Simulation summary

CGe₄Sn₃ (Pm)
functional: HSE12s
theoretical electronic band gap: 0.0 eV

α-FeSi₂, -2% uniaxial strain along [001]
functional: HSE06
theoretical electronic band gap: 0.0 eV
observed: unstrained FeSi2 (β, Cmce): band gap 0.86 eV (77 K, indirect, optical measurements)

InTi (P4/mmm), on the lattice of TiAl
functional: HSE06
theoretical electronic band gap: 0.0 eV

InGa3N4 (R3m)
functional: PBEsol+D3(BJ)
theoretical electronic band gap: 0.5 eV
observed: InGa3N4 (alloy, P63mc): band gap 2.55 eV (film, 105 nm, 295 K, optical transmission)

In₂S₃ (Fddd)
functional: HISS
theoretical electronic band gap: 2.2 eV
observed: In2S3 (β, I41/amd): band gap 2.1 eV (indirect)

Ca₃N₈Ru₂Sr₅ (P1)
functional: r2SCAN
theoretical electronic band gap: 0.2 eV

Ga2Al2BN5 (Imm2)
functional: vdW-DF-C09
theoretical electronic band gap: 3.0 eV

AlCaMgZn₂ (I4̄m2), -0.75% biaxial strain in the (001) plane
functional: HSE06
theoretical electronic band gap: 0.0 eV

CoNi3Mn2 (P2/m), on the lattice of CoNi3Al2
functional: vdW-DF
theoretical electronic band gap: 0.0 eV

SrAlGa4 (P6/mmm)
functional: HSE06
theoretical electronic band gap: 0.0 eV

SnGe7C4 (P3m1), +1% uniaxial strain along [11-20], other dimensions held
functional: PBEsol
theoretical electronic band gap: 0.0 eV

CaCo₂Ge₂ (I4/mmm)
functional: SOGGA
theoretical electronic band gap: 0.0 eV

NbO₇Sc₂Si (Cm), on the lattice of Sc2NbVO7
functional: PBEsol
remark: doubtful: a missing or small moment may come from starting with too little spin, or none
theoretical electronic band gap: 0.0 eV

wurtzite BeO, -2.25% uniaxial strain along [0001], other dimensions held
functional: HSE06
theoretical electronic band gap: 9.7 eV
observed: unstrained BeO (P63mc): band gap 10.6 eV

Bi₂Nb₃TiV₂ (I4mm)
functional: HSE06
theoretical electronic band gap: 0.0 eV

Cd2SnSe2S2 (Fmm2)
functional: PBEsol
theoretical electronic band gap: 1.2 eV

AgBaPdSr (Amm2), +2% biaxial strain in the (001) plane
functional: MS1
theoretical electronic band gap: 0.0 eV

Ba2CaSnSe4 (P2/m)
functional: HSE06
theoretical electronic band gap: 2.2 eV

La₄SSe₂Sn (I4/mmm)
functional: r²SCAN+D3(BJ)
theoretical electronic band gap: 0.0 eV

O₂Te (C2)
functional: HSE12
theoretical electronic band gap: 4.2 eV
observed: O2Te (amorphous): optical gap 3.79 eV (bulk glass)

Ba₂La₄OS₇ (R3m)
functional: PBEsol+D3
theoretical electronic band gap: 2.4 eV

C₂SiTi (Cm)
functional: CAM-B3LYP
theoretical electronic band gap: 4.9 eV

RbBaSrO6I (R3)
functional: DD-r²SCANH
theoretical electronic band gap: 5.8 eV

Ag₂CdS₄Sn (I4̄)
functional: r²SCAN+rVV10
theoretical electronic band gap: 0.8 eV

CuNb₆Ni₂Pt₃ (C2/m)
functional: HSE06
theoretical electronic band gap: 0.0 eV

2H-CuO₂Y (P6₃/mmc)
functional: WC
theoretical electronic band gap: 2.6 eV
observed: CuO2Y (phase not stated): optical gap 3.5 eV

Ag₂FrRbTe₂ (P3̄m1), +3.38% shear strain between [11-20] and [1-100]
functional: HSE06
theoretical electronic band gap: 1.1 eV

InOSc₂Zr (P4/mmm)
functional: HSE06
theoretical electronic band gap: 0.0 eV

AgBiS₂ (P4̄m2)
functional: HSE06
theoretical electronic band gap: 0.5 eV
observed: AgBiS2 (phase not stated): band gap 0.9 eV (reflectivity)

RbRhTe₂ (R3̄m), on the lattice of KRhTe2
functional: M06-HF
theoretical electronic band gap: 5.3 eV

GaAl3N2P2 (Pm), +3% uniaxial strain along [001]
functional: revM06
theoretical electronic band gap: 2.8 eV

Mo2Ga (I4/mmm)
functional: WC
theoretical electronic band gap: 0.0 eV